Simulation summary

1. trigonal ZrSn4S10 in P-3m1, #164: PET-OMat-S+D3(BJ) (machine-learned potential) (remark: without LO-TO splitting) maximum zone-center phonon frequency (no LO-TO splitting) 360 cm^-1
2. rhombohedral ScAlO3 in R32, #155, R32 atomic arrangement with 88% mixed pairs: PBEsol heat of formation -3.29 eV atom⁻¹
3. MnNiAg2 in P4/mmm: r²SCAN+rVV10 calculated E_gap 0.00 eV
4. monoclinic Pb3Hg2S5 in C2/m, #12: revTPSS (remark: doubtful: the gap is so narrow that the bands may be inverted) m_h* (harmonic average over directions) 0.617 mₑ
5. rhombohedral ordered Cd0.5Zn0.5O in R3m, #160, under biaxial strain of +0.5% in the (11-20) plane: SevenNet-l3i5+D3(BJ) (machine-learned potential) E(ε) − E(0) 0.357 meV per atom, mean biaxial stress (tension positive) 0.804 GPa
6. face-centered cubic Pt: GFN1-xTB (tight binding) elastic constant C11 197.5 GPa, elastic constant C12 192.2 GPa, elastic constant C44 -33.40 GPa [experiment: C11 = 346.7 GPa (cubic, single crystal), C12 = 251 GPa (cubic, single crystal, 298 K), C44 = 76.5 GPa (single crystal, 300 K)]
7. Hf2SnSiO8 in I-4m2, -2% biaxial strain in the (100) plane: PBE electron effective mass m* 0.56 mₑ
8. rhombohedral Zr2NiCo3 in R-3m, #166: MACE-MPA-0 (machine-learned potential) average volume per atom 13.9 Å³ per atom
9. orthorhombic ordered Hf0.5Ti0.5Si in Pmmm, #47: PBE average volume per atom 16.1 Å³ per atom
10. monoclinic ordered Sc0.5In0.5N in C2/m, #12, under biaxial strain of +0.8% in the (001) plane: PBEsol E(ε) − E(0) 1.776 meV per atom, mean biaxial stress (tension positive) 3.174 GPa
11. rock-salt ZrC in Fm-3m, #225: PBE average volume per atom 13.1 Å³ per atom [experiment: volume = 12.98 Å³/atom (298 K, diffraction)]
12. tetragonal ordered Ge0.125Si0.875 in P-4m2, #115, under biaxial strain of -1% in the (001) plane: PBE average volume per atom 20.6 Å³ per atom
13. trigonal InAlAsSb in P3m1, #156, +1.5% equibiaxial strain in (10-10), other strain components zero: PBEsol (remark: without LO-TO splitting) maximum zone-center phonon frequency (no LO-TO splitting) 327 cm^-1
14. orthorhombic Ir3Co in Cmmm, #65, under biaxial strain of +1.5% in the (001) plane: PW91 magnetization M 0.00 μB per atom
15. trigonal ordered In0.75Al0.25N in P3m1, #156: PW91 (remark: doubtful: it includes the strain energy of another functional's geometry) heat of formation -0.22 eV atom⁻¹
16. tetragonal VNbN2 in P4/mmm, #123: revTPSS magnetization M 0.30 μB per atom
17. monoclinic InAlS3 in C2/m, #12: PBEsol electron effective mass m* 0.15 mₑ
18. α-MoO3: rev-vdW-DF2 average volume per atom 12.8 Å³ per atom [experiment: volume = 12.68 Å³/atom (diffraction)]
19. α-quartz-type CO2, at 9 GPa: LDA ΔH relative to P6222 -226.1 meV per atom
20. demicheleite-(Cl) (BiSCl), +3% equibiaxial strain in (001), other strain components zero: PBE+D3(BJ) calculated E_gap 1.78 eV [experiment: unstrained BiSCl (Pnma): band gap = 1.89 eV (experimental value quoted from Springer Materials)]
21. tetragonal CaSrTi2O6 in P4/mmm, #123, at 6 GPa: r²SCAN electron effective mass m* 0.58 mₑ
22. tetragonal Pb3Ti2SnO9 in P4mm, #99, under biaxial strain of -1.5% in the (001) plane: PBEsol lattice strain perpendicular to the (001) planes 5.155 %
23. ReRu in R-3m: MACE-MPA-0 (machine-learned potential) average volume per atom 14.5 Å³ per atom
24. chalcopyrite-type ZnSnP2: PBE0@PBE calculated min. direct gap 2.218 eV [experiment: band gap = 1.69 eV (295 K, band-to-band photoluminescence)]
25. hexagonal PBr3 in P6_3, #173: PBE0 calculated E_gap 4.74 eV
26. trigonal La2YScO6 in P3m1, #156: MACE-MPA-0+D3(BJ) (machine-learned potential) (remark: without LO-TO splitting) maximum zone-center phonon frequency (no LO-TO splitting) 587 cm^-1
27. orthorhombic WMo2ReS8 in Pmm2, #25: rev-vdW-DF2 heat of formation -0.87 eV atom⁻¹
28. tetragonal ordered Sn0.0625Ge0.0625Si0.875 in P-4m2, #115: PET-OMat-S (machine-learned potential) shear modulus (VRH average) 55.14 GPa, polycrystalline Young's modulus (Hill) 134.6 GPa, elastic constant C11 160.4 GPa, elastic constant C12 26.92 GPa, elastic constant C13 52.65 GPa, elastic constant C33 135.3 GPa
29. NaLiCl2 in R-3m: HSE06@PBE calculated E_gap 6.72 eV
30. LaLuO3 in P-3m1: MACE-MPA-0 (machine-learned potential) lowest optical phonon frequency at Γ (imaginary shown as negative) 49.10 cm^-1
31. orthorhombic Ge2ZrHfO6 in Pmm2, #25: MACE-MPA-0 (machine-learned potential) heat of formation -2.43 eV atom⁻¹
32. tetragonal InGa2Sb2As in I-4m2, #119: PBE heat of formation -0.16 eV atom⁻¹